{"compound": "NbC", "space_group": "P63/mmc", "method": "DFT (r2SCAN)", "e-ph resistivity at 300 K (I ∥ ab) [μΩ·cm]": 56.56, "ρ_c (phonon-limited, 300 K) [μΩ·cm]": 20.89, "electron-phonon interaction constant lambda": 0.965, "electron mean free path at 300 K [nm]": 3.375, "experimental value": "NbC (Fm-3m): resistivity = 34 μΩ cm (293 K), resistivity = 19 μΩ cm, electron–phonon coupling constant = 0.61"}
{"compound": "rutile IrO2", "system": "at 6 GPa", "method": "DFT-PBEsol", "e-ph resistivity at 300 K (I ∥ ab) [μΩ·cm]": 6.538, "ρ_c (phonon-limited, 300 K) [μΩ·cm]": 10.63, "electron-phonon interaction constant lambda": 0.155, "electron mean free path at 300 K [nm]": 17.11, "experimental value": "IrO2 (rutile, P42/mnm) at ambient pressure: resistivity = 28 μΩ cm (single crystal, in the basal plane, 300 K, resistivity), resistivity = 49 μΩ cm (single crystal, along c, 300 K, resistivity)"}
{"compound": "RuO2", "space_group": "P42/mnm, no. 136", "system": "at 1.5 GPa", "method": "DFT-PBEsol", "e-ph resistivity at 300 K (I ∥ ab) [μΩ·cm]": 38.45, "ρ_c (phonon-limited, 300 K) [μΩ·cm]": 40.02, "electron-phonon interaction constant lambda": 0.912, "electron mean free path at 300 K [nm]": 4.388, "experimental value": "RuO2 (P42/mnm) at ambient pressure: resistivity = 36 μΩ cm (along c, 295 K, AC four-probe); RuO2 (rutile, P42/mnm) at ambient pressure: resistivity = 35 μΩ cm (300 K)"}
{"compound": "Ti2TaC3", "space_group": "P-3m1, no. 164", "method": "DFT-PBEsol", "e-ph resistivity at 300 K (I ∥ ab) [μΩ·cm]": 16.12, "ρ_c (phonon-limited, 300 K) [μΩ·cm]": 14.23, "electron-phonon interaction constant lambda": 0.409, "electron mean free path at 300 K [nm]": 8.396}
{"compound": "Au2InSn", "space_group": "P-6m2, no. 187", "system": "on the lattice of Au2AgSn", "method": "DFT-PBEsol", "e-ph resistivity at 300 K (I ∥ ab) [μΩ·cm]": 9.422, "ρ_c (phonon-limited, 300 K) [μΩ·cm]": 15.35, "electron-phonon interaction constant lambda": 0.435, "electron mean free path at 300 K [nm]": 11.44}
{"compound": "In", "space_group": "I4/mmm, no. 139", "system": "at 1 GPa", "method": "DFT (r2SCAN)", "e-ph resistivity at 300 K (I ∥ ab) [μΩ·cm]": 8.828, "ρ_c (phonon-limited, 300 K) [μΩ·cm]": 9.262, "electron-phonon interaction constant lambda": 1.092, "electron mean free path at 300 K [nm]": 8.319, "experimental value": "In (I4/mmm) at ambient pressure: resistivity = 8.33 μΩ cm (in the basal plane, 298 K), electron–phonon coupling constant = 0.81; In (tetragonal, I4/mmm) at ambient pressure: resistivity = 8 μΩ cm (single crystal, along c, 298 K)"}
{"compound": "B2 YZn", "space_group": "Pm-3m", "system": "-1.5% uniaxial strain along [001]", "method": "DFT-PBEsol", "e-ph resistivity at 300 K (I ∥ ab) [μΩ·cm]": 62.89, "ρ_c (phonon-limited, 300 K) [μΩ·cm]": 77.93, "electron-phonon interaction constant lambda": 0.860, "electron mean free path at 300 K [nm]": 1.934, "experimental value": "unstrained YZn (β' (ordered beta-brass type), Pm-3m): resistivity = 30 μΩ cm (single crystal, 298 K, approximate value)"}
{"compound": "δ′-NbN", "space_group": "P63/mmc, no. 194", "system": "-1.2% biaxial strain in the (0001) plane", "method": "DFT-PBEsol", "e-ph resistivity at 300 K (I ∥ ab) [μΩ·cm]": 15.75, "ρ_c (phonon-limited, 300 K) [μΩ·cm]": 12.94, "electron-phonon interaction constant lambda": 0.175, "electron mean free path at 300 K [nm]": 16.46, "experimental value": "unstrained NbN (phase not stated): resistivity = 78 μΩ cm, resistivity = 58 μΩ cm, electron–phonon coupling constant = 0.95 (femtosecond pump-probe reflectivity)"}
{"compound": "Ti2AlC MAX phase", "system": "+3% biaxial strain in the (0001) plane", "method": "DFT (r2SCAN)", "e-ph resistivity at 300 K (I ∥ ab) [μΩ·cm]": 9.805, "ρ_c (phonon-limited, 300 K) [μΩ·cm]": 36.30, "electron-phonon interaction constant lambda": 0.173, "electron mean free path at 300 K [nm]": 13.88, "experimental value": "unstrained Ti2AlC (P63/mmc): resistivity = 23 μΩ cm (300 K)"}
{"compound": "CsAu2", "space_group": "P6/mmm, no. 191", "method": "DFT (r2SCAN)", "e-ph resistivity at 300 K (I ∥ ab) [μΩ·cm]": 9.928, "ρ_c (phonon-limited, 300 K) [μΩ·cm]": 557.8, "electron-phonon interaction constant lambda": 0.194, "electron mean free path at 300 K [nm]": 18.98}
{"compound": "RuAl2", "space_group": "P4/mmm", "method": "DFT (r2SCAN)", "e-ph resistivity at 300 K (I ∥ ab) [μΩ·cm]": 6.658, "ρ_c (phonon-limited, 300 K) [μΩ·cm]": 12.99, "electron-phonon interaction constant lambda": 0.313, "electron mean free path at 300 K [nm]": 14.06}
{"compound": "B2 CoAl", "system": "+0.75% biaxial strain in the (111) plane", "method": "DFT-PBEsol", "e-ph resistivity at 300 K (I ∥ ab) [μΩ·cm]": 3.955, "ρ_c (phonon-limited, 300 K) [μΩ·cm]": 3.883, "electron-phonon interaction constant lambda": 0.065, "electron mean free path at 300 K [nm]": 61.79, "experimental value": "unstrained CoAl (Pm-3m): resistivity = 16.6 μΩ cm"}
{"compound": "TaGeSi", "space_group": "P4/nmm, no. 129", "system": "on the lattice of WGeSi", "method": "DFT-PBEsol", "e-ph resistivity at 300 K (I ∥ ab) [μΩ·cm]": 7.718, "ρ_c (phonon-limited, 300 K) [μΩ·cm]": 10.14, "electron-phonon interaction constant lambda": 0.244, "electron mean free path at 300 K [nm]": 15.60, "experimental value": "unstrained TaGeSi (P6222): resistivity = 60 μΩ cm (298 K)"}
{"compound": "hexagonal MoP", "system": "-0.8% uniaxial strain along [0001]", "method": "DFT (r2SCAN)", "e-ph resistivity at 300 K (I ∥ ab) [μΩ·cm]": 12.36, "ρ_c (phonon-limited, 300 K) [μΩ·cm]": 8.942, "electron-phonon interaction constant lambda": 0.274, "electron mean free path at 300 K [nm]": 10.70}
{"compound": "Ag", "space_group": "Fm-3m, no. 225", "system": "-1% biaxial strain in the (001) plane", "method": "DFT-PBEsol", "e-ph resistivity at 300 K (I ∥ ab) [μΩ·cm]": 1.615, "ρ_c (phonon-limited, 300 K) [μΩ·cm]": 1.621, "electron-phonon interaction constant lambda": 0.120, "electron mean free path at 300 K [nm]": 53.23, "experimental value": "unstrained Ag (Fm-3m): resistivity = 1.59 μΩ cm (DC), electron–phonon coupling constant = 0.11 (tunnelling)"}
{"compound": "epsilon-HfH2", "method": "DFT-PBEsol", "e-ph resistivity at 300 K (I ∥ ab) [μΩ·cm]": 11.82, "ρ_c (phonon-limited, 300 K) [μΩ·cm]": 11.69, "electron-phonon interaction constant lambda": 0.200, "electron mean free path at 300 K [nm]": 17.06}